At the DFT (r2SCAN) level, ordered K₁.₅Na₀.₅Mo₀.₅W₀.₅O₄ (P3m1) (uniaxial strain ∥ [112̄0]: -0.5%) shows a strain energy E_s of 0.064 meV per atom and a uniaxial stress σ (positive in tension) of -0.214 GPa. According to DFT (r2SCAN), V7Cu (Im-3m) has a calculated density of 6.723 g/cc, a mean NN distance of 2.564 Å, a length of lattice vector a of 5.921 Å and an average of the 8 shortest interatomic distances from the Cu site of 2.564 Å. At the DFT-PBEsol level, ordered GeS₀.₅Te₀.₅ (Cm) ((100) in-plane biaxial strain of +1.5%, no out-of-plane cell relaxation) (remark: without LO-TO splitting) shows a top zone-centre optical mode of 205 1/cm. According to HSE12s, MgInGa4S8 (F-43m) has an average DOS within approximately ±0.4 eV of the Fermi level of 0.162 states/eV per atom. At the DFT (r2SCAN) level, wolframite-type nickel molybdate ((010) in-plane biaxial strain of +2%, no out-of-plane cell relaxation) (remark: not the ground state) shows a net spin moment of 0.33 Bohr magnetons per atom. According to MACE-MPA-0 (machine-learned potential), vanadium monoselenide (P6₃/mmc) (remark: not the ground state; without LO-TO splitting) has a top zone-centre optical mode of 205 1/cm. At the TM level, beryllium telluride (F4̄3m) (under biaxial strain of +0.5% in the (111) plane) shows a strain energy E_s of 0.493 meV per atom and an average in-plane normal stress (+ tensile, − compressive) of 0.720 GPa. According to PET-OMat-S (machine-learned potential), Cd₂TiSe₂S₂ (Fmm2) has a formation enthalpy of -0.77 eV/atom. At the DFT (LDA) level, BaSrZnWO₆ (F4̄3m) shows a calculated direct gap E_g,dir of 3.089 eV. As measured, BaSrZnWO6 (Fm-3m) has a band gap of 3.5 eV (powder, 295 K, diffuse reflectance). According to OFR2, ZrTaSi (P6̄2m) (remark: doubtful: it includes the strain energy of another functional's geometry) has a formation enthalpy of -0.65 eV/atom. At the MACE-MPA-0 (machine-learned potential) level, In3AlSb2As2 (R3m) (+2.4% biaxial strain in the (0001) plane) shows a minimum optical phonon frequency ω_min at the Γ point (imaginary modes negative) of 31.01 1/cm. At the rVV10 level, Sn₂ZrSe₆ (R3̄) shows a minimum optical phonon frequency ω_min at the Γ point (imaginary modes negative) of -26.33 1/cm. According to DFT-PBEsol, Cr₄Mg (I4/m) has a minimum optical phonon frequency ω_min at the Γ point (imaginary modes negative) of 180.4 1/cm. At the DFT-PBEsol level, ordered Sc₀.₅Al₀.₅YN₂ (I4̄) shows a calculated density of 4.285 g/cc, a mean NN distance of 2.039 Å, a length of lattice vector a of 4.969 Å, a cell length c of 9.598 Å and an average of the 4 shortest interatomic distances from the Y site of 2.250 Å. According to DFT-PBEsol, Li₂GeSe₂Te (Imm2) has a minimum optical phonon frequency ω_min at the Γ point (imaginary modes negative) of 48.39 1/cm. At the DFT (r2SCAN) level, ditungsten nitride (Pnnm) shows an average DOS within approximately ±0.2 eV of the Fermi level of 0.533 states/eV per atom, an intraband plasma frequency ω_p (isotropic average) of 5.682 eV and an orientation-averaged ρλ product of 8.717 10⁻¹⁶ Ω m². At the PET-MAD-S 1.6 (machine-learned potential) level, BaPdIn (P6̄m2) (remark: without LO-TO splitting) shows a top zone-centre optical mode of 154 1/cm. At the r2SCAN-L level, CrAu₃ (Pm3̄m) shows an average DOS within approximately ±0.2 eV of the Fermi level of 0.372 states/eV per atom, a mean Fermi speed of 6.289 10⁵ m/s, a spin polarization near E_F of -8.80 % and a maximum local spin moment of 3.935 Bohr magnetons. At the hybrid DFT (HSE06) level, LiCa₂AgBr₆ (R3) (uniaxial strain ∥ [11̄00]: +1.5%) shows a minimum optical phonon frequency ω_min at the Γ point (imaginary modes negative) of 36.52 1/cm. At the PET-OMAD-S (machine-learned potential) level, Sr2MgCu (P4mm) (remark: without LO-TO splitting) shows a top zone-centre optical mode of 220 1/cm. At the hybrid DFT (HSE06) level, Ge2BiAsSe5 (Cm) shows an atomic volume of 27.0 Å³ per atom. At the EAM (force field) level, Pt₃Al (Fm3̄m) (fixed Cu₃Al cell) shows a minimum optical phonon frequency ω_min at the Γ point (imaginary modes negative) of 122.4 1/cm. According to DFT (r2SCAN), ordered SnSi₁.₅Ge₀.₅C₂ (P3m1) (ε = +1% along [112̄0], all other strain components zero) has a minimum optical phonon frequency ω_min at the Γ point (imaginary modes negative) of 73.20 1/cm. According to r2SCAN+D3(BJ), AgGaP₂Se₅S (P1) has a formation enthalpy of -0.30 eV/atom. According to DFT (LDA), TiSi₃C₄ (Pmm2) has a calculated E_g of 1.25 eV. At the OFR2 level, ordered Mg₀.₅Zn₁.₅Ag (P6/mmm) shows an average DOS within approximately ±0.2 eV of the Fermi level of 0.295 states/eV per atom. According to WC, Sc2S3 (C2/m) (-0.75% uniaxial strain along [010]) has an atomic volume of 20.6 Å³ per atom. At the r2SCAN-L level, Hf₂NiAu (P4mm) shows an average DOS within approximately ±0.2 eV of the Fermi level of 0.593 states/eV per atom and a mean Fermi speed of 3.983 10⁵ m/s. According to DFT-PBEsol, Al₆As₅Sb (P3m1) (remark: doubtful) has a static dielectric constant ε_0 of 12.0. According to PBE0, Na₂BiOF₅ (I4mm) has a minimum optical phonon frequency ω_min at the Γ point (imaginary modes negative) of -95.88 1/cm. At the DFT (r2SCAN) level, ordered Sr₀.₅Ca₀.₅HfN₂ (P4mm) shows a harmonic mean of the directional hole effective masses of 0.620 m_e. At the TM level, MnAl2 (P6/mmm) (remark: not the ground state) shows an average DOS within approximately ±0.2 eV of the Fermi level of 0.682 states/eV per atom, a mean Fermi speed of 3.174 10⁵ m/s, a spin polarization near E_F of -39.15 % and a maximum local spin moment of 2.004 Bohr magnetons.